The (010) surface of BaPI (Cc) (12.7 Å film) was studied in revPBE+D3(BJ) (remark: doubtful: the cells may differ in a second way, such as a distortion that only some of them made, so their differences needn't come from the stated change), where its electron affinity equals 3.79 eV.
A sheet of alpha-GeSe (Pnma) (1 layer) was studied in LDA, where its electron affinity equals 3.68 eV. When GeSe (Pnma) is measured, the electron affinity is 4.27 eV (ionisation energy less the band gap).
Within r²SCAN, the (112̄0) surface of BaS (barium monosulfide) (P6₃/mmc) (4.4 Å film) is found to have an electron affinity of 1.99 eV. Experiment gives BaS (cubic, Fm-3m) an electron affinity of 0.84 eV (800 K).
A two-dimensional structure of SO₆I₂ (C2/c) (1 layer) was studied in PBE+D3(BJ), where its electron affinity equals 5.26 eV.
A sheet of GeBi2Te4 (R-3m) (1 layer) was studied in LDA, where its electron affinity equals 4.30 eV.
The (112̄0) surface of ordered InAs₀.₅Sb₀.₅ (P3m1) (9.1 Å film) was studied in LDA, where its electron affinity equals 4.33 eV.
Within GGA-PBE, the (0001) surface of SnO2 (P3121) (10.4 Å film) is found to have an electron affinity of 5.47 eV. As measured, SnO2 (P42/mnm) has an electron affinity of 4.5 eV.
Within GGA-PBEsol, the (100) surface of Sc₅InN₆ (C2/m) (14.3 Å film) is found to have an electron affinity of 3.33 eV.
Within r²SCAN+D4, the (110) surface of KI (potassium iodide) (Pm3̄m) (12.3 Å film) is found to have an electron affinity of 1.53 eV. Measurements on KI (Fm-3m) find an electron affinity of 1.2 eV.
Within LDA, the (101̄0) surface of Sn₃SeTe₂ (P3̄m1) (15.1 Å film) is found to have an electron affinity of 4.37 eV.
The (112̄0) surface of Pb₃S₂Se (P3̄m1) (4.2 Å film) was studied in GGA-PBE, where its electron affinity equals 2.96 eV.
The (100) surface of ordered CdS₀.₈Se₀.₂ (Imm2) (8.3 Å film) was studied in GGA-PBE, where its electron affinity equals 4.27 eV.